lanthanum scandate [P3m1, No. 156]
functional: GW (G0W0@PBEsol)
calculated minimum direct band gap: 5.609 eV
expt.: LaScO3 (Pnma): band gap 6.0 eV (onset of optical conductivity)

Mn2SeTe [P-4m2, No. 115], at the lattice parameters of Cd2SeTe
functional: GGA-PBEsol
remark: without LO-TO splitting
top zone-centre optical mode: 168 cm-1

Zn2Al2O5 [P6_3/mmc, No. 194]
functional: SevenNet-l3i5 (machine-learned potential)
lowest zone-center optical phonon frequency (negative if imaginary): 39.65 cm-1

tungsten diphosphide [Pa-3, No. 205]
functional: MACE-MPA-0 (machine-learned potential)
ΔHf: 0.19 eV/atom

Cu2In2S3Se [C2], -0.5% uniaxial strain along [010]
functional: GGA-PBEsol
longest center-to-vertex distance in the In coordination polyhedron: 2.588 angstrom
mean strain normal to the load axis: 0.202 %

Cd2SSe [R-3m]
functional: LAK
remark: doubtful: it includes the strain energy of another functional's geometry
ΔHf: -0.68 eV/atom

Ga2AlN3 [P6_3mc, No. 186], (10-10) biaxial strain, ε = -1%
functional: MACE-MPA-0 (machine-learned potential)
energy relative to the unstrained structure: 2.517 meV/atom
direction-averaged in-plane stress σip (positive for tension): -3.584 GPa

NaAlNBr [R3m, No. 160], pressurized to 3 GPa
functional: HSE
calculated minimum direct band gap: 0.346 eV